Simulation summary

Nb6GaSn (Pm-3), on the lattice of Nb6GaGe / r2SCAN meta-GGA / density of states within about 0.2 eV of the Fermi energy 1.351 states/eV per atom
PdFe7 (I4/mmm), in the Fe7Ni lattice / HSE12s / density of states within about 0.2 eV of the Fermi energy 0.328 states/eV per atom / spin polarization around the Fermi energy -40.52 % / highest spin moment of any atom 3.263 μ_B
SnPb3MgSe5 (R3m) / r2SCAN meta-GGA / hole effective mass (harmonic mean over directions) 0.150 m_e
NiPt (Pmmn) / PBEsol+DMFT / largest persistent d-electron local moment in the paramagnet 0.342 μ_B / highest instantaneous on-site magnetic moment of the d electrons 1.061 μ_B / quasiparticle mass enhancement factor m*/mb 1.700
chalcopyrite CdGeAs2 (I-42d) / HSE06 hybrid DFT / calculated VBM–CBM gap 0.4 eV; vs experiment: band gap 0.53 eV
Mo4V9 (R-3m) / PET-OMat-S (machine-learned potential) / ΔHf 0.0 eV/atom
CrVTi3N5 (R3m), (0001) in-plane biaxial strain of +1% / DFT (PBEsol) / cell volume per atom 9 Å^3/atom
Ga5FeY (P4/mmm) / PET-OMat-S (machine-learned potential) / minimum optical phonon frequency ω_min at the Γ point (imaginary modes negative) 78.51 cm⁻¹
C10H7F2N3O (P-1), at 1.5 GPa / HSE06+D3 / cell volume per atom 9 Å^3/atom; vs experiment: C10H7F2N3O (P-1) at ambient pressure: volume 10.66 Å³/atom (294 K, diffraction)
Au3Fe2Ge (P6_3/mmc) / SevenNet-l3i5 (machine-learned potential) (remark: doubtful: it relaxed to a cell whose proportions differ from the given one's by over 8%; without LO-TO splitting) / highest phonon wavenumber at q = 0 (without LO–TO splitting) 297 cm⁻¹
SnAg2SbSe4 (P2/m), (001) in-plane biaxial strain of -1.2% / DFT (PBEsol) / cell volume per atom 22 Å^3/atom
ScGaAl2O6 (P-3m1), +3% uniaxial strain along [0001], other dimensions held / r2SCAN meta-GGA / calculated VBM–CBM gap 4.0 eV